Computed values

[HSE06] MgYIr4 (F-43m), neutral Y-on-Ir antisite, 24-atom cell, from the pure elements (remark: doubtful: it includes the strain energy of another functional's geometry): ΔEf = 0.8 eV
[PET-OMAD-S+D3(BJ) (machine-learned potential)] LaH2I (P-3m1): average volume per atom = 19 Å^3/atom
[WC] Fe2Co2PtNi (10-10) surface (P-3m1), 7.0 Å thick film (remark: doubtful: the cells may differ in a second way, such as a distortion that only some of them made, so their differences needn't come from the stated change): electronic density of states near the Fermi level (within about 0.2 eV) = 0.917 states/eV per atom, spin polarisation of the electronic states near the Fermi level = -57.31 %, maximum spin magnetic moment on a single atom = 2.736 Bohr magnetons
[r2SCAN] CdHg4Se4Te (I-4m2): a = 4.442 Å, lattice constant c = 31.08 Å, ρ_calc = 7.356 g/cm3, nearest-neighbor distance averaged over all atoms = 2.697 Å, shortest nearest-neighbor distance = 2.668 Å
[PBEsol] ScHfIr2 (100) surface (I4/mmm), 6.6 Å thick film: surface formation energy = 2.0 J m-2
[r2SCAN+SOC] LuB2C (Pbam), S substituting for C, 1 in 8: electronic density of states near the Fermi level (within about 0.4 eV) = 0.186 states/eV per atom
[r2SCAN+D3(BJ)] PtAgCu3 (I4mm), neutral Cu vacancy defect (next to 9 Cu and 4 Pt), supercell of 45 atoms: electronic density of states near the Fermi level (within about 0.4 eV) = 0.339 states/eV per atom
[PBEsol] LaBi3, slab cut parallel to the (100) plane, t_film ≈ 9 Å, surface ∥ parent {110}_tet, Sb replacing the outermost Bi: nearest-neighbor distance averaged over all atoms = 3.238 Å, vertical distance between the top and bottom atoms = 7.294 Å, nearest-neighbor distance between a substituted site and the rest of the film = 3.366 Å
[r2SCAN] Fe3Pd5 (110) surface (P4/mmm), 9.6 Å thick film: electronic density of states near the Fermi level (within about 0.2 eV) = 0.623 states/eV per atom, spin polarisation of the electronic states near the Fermi level = -65.38 %, maximum spin magnetic moment on a single atom = 3.400 Bohr magnetons
[PBEsol] V4MoPt5 (P4/mmm), Au substituting for Pt (site 2 of 3), 20% Au: electronic density of states near the Fermi level (within about 0.4 eV) = 0.857 states/eV per atom
[DD-r2SCANH] MgCd2Zn2O5 (Cm): theoretical maximum bandgap in the neighbourhood of the Fermi energy = 2.585 eV, theoretical ε(lowest unoccupied) − ε(highest occupied) = 2.585 eV
[HSE06+D3(BJ)] tetradymite-type Bi2Se2Te, I on the Se site, 1/14 substitution: theoretical maximum bandgap in the neighbourhood of the Fermi energy = 1.101 eV, theoretical ε(lowest unoccupied) − ε(highest occupied) = 0.000 eV [measured: undoped Bi2Se2Te (alloy, R-3m): band gap = 0.25 eV (ARPES at 10-80 K)]
[HSE06] LaYSi2 (Amm2): electronic density of states near the Fermi level (within about 0.4 eV) = 0.534 states/eV per atom, isotropic shear modulus μ (Hill approximation) = 56.37 GPa, Hill Young's modulus EH = 136.6 GPa, maximum phonon frequency at Γ (simulation cell) = 345.5 1/cm, mixing energy relative to LaSi and YSi in the Cmcm structure = 36.63 meV/atom, ν_VRH = 0.212
[PBEsol] stannite-type Cu2ZnSiTe4, Pt on the Zn site, 1/4 substitution (remark: doubtful): energy of substitution = 0.9 eV
[SevenNet-0 (machine-learned potential)] Nb3VS8 (Imm2) (remark: doubtful: it includes the strain energy of another functional's geometry): mixing energy relative to NbS2 and VS2 in the P63/mmc structure = 9.978 meV/atom
[LDA] Cs2Te3 (Immm), Sb on the Te site (4-fold site), 1/21 substitution (remark: doubtful: it includes the strain energy of another functional's geometry): energy of substitution = 1.4 eV
[HSE06] LiScF4 (I41/a), (001) surface, 7.5 Å film: theoretical VBM–CBM gap = 8.5 eV
[MVS] Cu2InSeS2 (Cc): electronic density of states near the Fermi level (within about 0.4 eV) = 0.488 states/eV per atom
[optPBE-vdW] Ir4Al (I4/m): elastic modulus C33 = 386.9 GPa, elastic modulus C44 = 166.1 GPa, ν_VRH = 0.300, longitudinal acoustic velocity (polycrystalline average) = 4.978 km/s, aggregate shear-wave velocity VS = 2.660 km/s, θD from the mean sound velocity = 362.0 K
[HSE06] SnGeO3 (R-3), 2D slab, 2L: theoretical VBM–CBM gap = 3.3 eV
[GAM] Pb6Se5Te (010) surface (C2/m), 19.6 Å thick film: electron affinity χ = 3.9 eV
[PBEsol] Ti3InN (R-3m), Cd on the Ti site, 1/21 substitution: a = 5.936 Å, lattice constant c = 7.230 Å, ⟨d⟩ from the doped site to its 2 NNs = 2.312 Å, change in cell volume per atom = 1.319 %
[r2SCAN] Sc5Au4In (P4/mmm), neutral Sc antisite on the In site, supercell size: 40 atoms, reference: pure elements: ΔEf = 1.0 eV
[r2SCAN] Ir2PdGa3 (110) surface (P4/mmm), 4.1 Å thick film: surface formation energy = 1.7 J m-2
[LDA] YAsO4 (P6_222) (remark: doubtful: it includes the strain energy of another functional's geometry): formation enthalpy = -2.4 eV/atom
[r2SCAN-L] Pd5Al3 (Pbam), Cd on the Pd site (next to 6 Al and 7 Pd), 5% Cd doping: electronic density of states near the Fermi level (within about 0.4 eV) = 0.348 states/eV per atom
[MACE-MPA-0 (machine-learned potential)] ordered Ga0.25Al0.75N (Cc), As on the N site (site 4 of 4), 1/16 substitution: energy of substitution = 4.8 eV
[r2SCAN+D3(BJ)] Cs2ZrO3 (Cmcm), Ta substituting for Zr, 1 in 6: energy of substitution = 2.6 eV
[PET-MAD-S 1.6 (machine-learned potential)] Y3Sn3Ge (Cmcm): average volume per atom = 26 Å^3/atom
[PBEsol] Ba5As2 (P-1): electronic density of states near the Fermi level (within about 0.4 eV) = 0.974 states/eV per atom
[PBEsol] Tl2PdHgCl6 (C2/m): isotropic shear modulus μ (Hill approximation) = 5.77 GPa, Hill Young's modulus EH = 15.32 GPa, ν_VRH = 0.329, longitudinal acoustic velocity (polycrystalline average) = 2.016 km/s, aggregate shear-wave velocity VS = 1.018 km/s
[MS0] Ir6Pt4NiPd (P-1): electronic density of states near the Fermi level (within about 0.4 eV) = 1.186 states/eV per atom